First-principles data

bcc Sn | LDA | volume 25 Å³/atom; vs experimental value: Sn (I41/amd): volume 27.06 Å³/atom (298 K, diffraction)
NaAlTe2 (space group No. 156) | SevenNet-0 (machine-learned potential) | shear modulus (Hill average) 4.40 GPa | Young's modulus (Hill average) 12.20 GPa | elastic constant C11 27.68 GPa | elastic constant C12 15.21 GPa | elastic constant C13 10.91 GPa | elastic constant C33 30.65 GPa
WNb (space group No. 11) | r2SCAN | density of states within about 0.2 eV of the Fermi level 0.626 states/eV per atom | mean Fermi velocity 6.438 10⁵ m/s
ThSb2 (space group No. 129) | PET-OMat-S (machine-learned potential) | volume 30 Å³/atom; vs experimental value: volume 28.97 Å³/atom (diffraction)
PtPdSi2 (space group No. 31), -3% biaxial strain in the (001) plane, other dimensions held | PBE | theoretical band gap 0.0 eV
Hf3Si3P8 (space group Imm2) | r2SCAN | density 5.170 g/cm³ | mean distance to the nearest neighbour 2.346 Å | lattice constant a 7.124 Å | lattice constant b 7.637 Å | lattice constant c 10.24 Å | mean distance from the P site to its first shell of neighbours 2.475 Å
MoSbI (space group No. 187), on the lattice of MoAsI | r2SCAN | theoretical band gap 0.0 eV
cubic GaP | PBEsol | density 4.156 g/cm³ | mean distance to the nearest neighbour 2.355 Å | lattice constant a 5.439 Å | mean distance from the Ga site to its 4 nearest neighbours 2.355 Å; vs experimental value: density 4.138 g/cm³ (zinc blende), a = 5.45 Å (300 K)
Mo3ReS8 (space group Imm2), +2% biaxial strain in the (010) plane | r²SCAN+D3(BJ) | lattice constant a 3.227 Å | lattice constant b 24.33 Å | lattice constant c 5.612 Å | density 5.507 g/cm³ | mean distance to the nearest neighbour 2.399 Å | shortest distance from Mo to its first shell of neighbours 2.397 Å
Ge3N4 (space group I-43d) | PET-OMAD-S (machine-learned potential) | volume 11 Å³/atom
CuAlF4 (space group No. 65) | PBE+D3(BJ) | lowest optical phonon at the zone centre (negative if imaginary) -28.14 cm⁻¹
InGaSb2 (space group P3m1) | PET-OMat-S+D3(BJ) (machine-learned potential) | volume 32 Å³/atom
Hf2Zr3S10, 2D slab, -1.2% biaxial strain in its plane | PBE | mean distance to the nearest neighbour 2.553 Å | height between the outermost atoms 2.958 Å | shortest distance from Zr to its first shell of neighbours 2.562 Å | longest distance from Zr to its first shell of neighbours 2.567 Å
ZnCdSeTe (space group No. 25) | PBEsol | hole mass (harmonic mean over directions) 0.153 m_e
Hf3TiO8 (space group No. 115) | HSE06 | theoretical smallest direct gap 3.850 eV
H2TeO3 (space group P1) | rev-vdW-DF2 (remark: doubtful) | hole mass (harmonic mean over directions) 2.428 m_e